Calculated properties

As measured, VO2 (P21/c) has a volume of 9.79 Å³/atom (diffraction). DFT-PBEsol predicts that vanadium(IV) oxide (VO2) (C2/m) has a volume per atom of 10.1 Å³ per atom.
DFT-PBEsol gives MnCo2Bi3S6 (C2/m) a volume per atom of 19.6 Å³ per atom.
DFT-PBEsol predicts that Sc4Mn4PbSi3 (I4mm) (FM state) has a volume per atom of 16.6 Å³ per atom.
PET-MAD-S 1.6 (machine-learned potential) gives C11b Cr2Al (I4/mmm) (+1% strain applied along the [100] axis) a volume per atom of 12.4 Å³ per atom.
DFT-PBEsol gives MoCu3 (Pmmn) a volume per atom of 12.5 Å³ per atom.
SevenNet-l3i5 (machine-learned potential) predicts that BaAl2ZrO6 (R32) (under 6 GPa) has a volume per atom of 10.7 Å³ per atom.
DFT-r2SCAN predicts that cesium hexafluoroiodate(V) (CsIF6) (R-3m) has a volume per atom of 19.8 Å³ per atom.
When EuPd3B (Pm-3m) is measured, the volume is 14.78 Å³/atom (diffraction). PET-OMat-S (machine-learned potential) predicts that EuPd3B (Pm-3m) has a volume per atom of 16.7 Å³ per atom.
DFT-PBEsol gives Al4CN2Se (I-42m) a volume per atom of 13.2 Å³ per atom.
When MoNi4 (I4/m) is measured, the volume is 11.66 Å³/atom (diffraction). rMS-RPBEl gives D1a MoNi4 a volume per atom of 11.4 Å³ per atom.
DFT-HSE06 predicts that CrRu2MgZn (Pmmn) (+2.25% equibiaxial strain in (100)) has a volume per atom of 14.4 Å³ per atom.
MACE-MPA-0 (machine-learned potential) predicts that FePt5 (P4/mmm) has a volume per atom of 15.2 Å³ per atom.
DFT-r2SCAN predicts that rhombohedral BiAlO3 (+1% equibiaxial strain in (11-20)) has a volume per atom of 11.3 Å³ per atom.
SCAN gives Cs2Au2HfSe4 (C222) a volume per atom of 30.3 Å³ per atom.
PET-OMat-S (machine-learned potential) gives Hf3FeCo2 (P4/mmm) a volume per atom of 15.6 Å³ per atom.
DFT-PBEsol gives Mo4Co3Pt3 (P3m1) a volume per atom of 13.9 Å³ per atom.
DFT-PBEsol predicts that CdHgSe2 (P4/mmm) has a volume per atom of 22.7 Å³ per atom.
DFT-PBEsol predicts that Mn6Cu2In (Immm) (remark: not the ground state; doubtful) has a volume per atom of 11.7 Å³ per atom.
PET-MAD-S 1.6 (machine-learned potential) predicts that Ca2TiRh3 (R-3m) (+1.2% equibiaxial strain in (11-20)) has a volume per atom of 18.5 Å³ per atom.
DFT-PBEsol predicts that Lu3O8 (P-62m) has a volume per atom of 13.9 Å³ per atom.
DFT-HSE06 gives Sc5Ag4Al (P4/mmm) (+0.75% equibiaxial strain in (100)) a volume per atom of 20.2 Å³ per atom.
DFT-PBEsol gives In4NAs3 (P3m1) a volume per atom of 24.8 Å³ per atom.
When CdSnF6 (R-3) is measured, the volume is 15.06 Å³/atom (diffraction). PET-MAD-S 1.6 (machine-learned potential) predicts that CdSnF6 (R-3) has a volume per atom of 14.9 Å³ per atom.
rev-vdW-DF2 predicts that AgO2F (C2221) has a volume per atom of 13.1 Å³ per atom.
DFT-PBEsol gives RuIrO4 (Pmn21) a volume per atom of 10.5 Å³ per atom.
DFT-PBEsol gives In4N2PAs (Pm) a volume per atom of 20.3 Å³ per atom.
DFT-PBEsol gives Ni5Ag3 (Fmmm) (-3.6% strain applied along the [100] axis) a volume per atom of 12.5 Å³ per atom.
DFT-HSE06 gives Ta4Ga3Al (Pmm2) (+0.5% strain applied along the [001] axis) a volume per atom of 16.3 Å³ per atom.
DFT-r2SCAN gives Hf2ZrCo (Cmc2_1) (-2.4% strain applied along the [100] axis) a volume per atom of 19.1 Å³ per atom.
Experimentally, C22H12N2O2S (P-1) at ambient pressure has a volume of 10.21 Å³/atom (173 K, diffraction). SevenNet-l3i5+D3(BJ) (machine-learned potential) gives C22H12N2O2S (P-1) (under 2 GPa) (remark: doubtful: it relaxed to a cell whose proportions differ from the given one's by over 8%) a volume per atom of 8.3 Å³ per atom.
DFT-HSE06 predicts that Rh5PtNi4 (P3m1) (remark: doubtful) has a volume per atom of 13.2 Å³ per atom.
PET-MAD-S 1.6 (machine-learned potential) gives RaHg2P2 (P-3m1) a volume per atom of 27.4 Å³ per atom.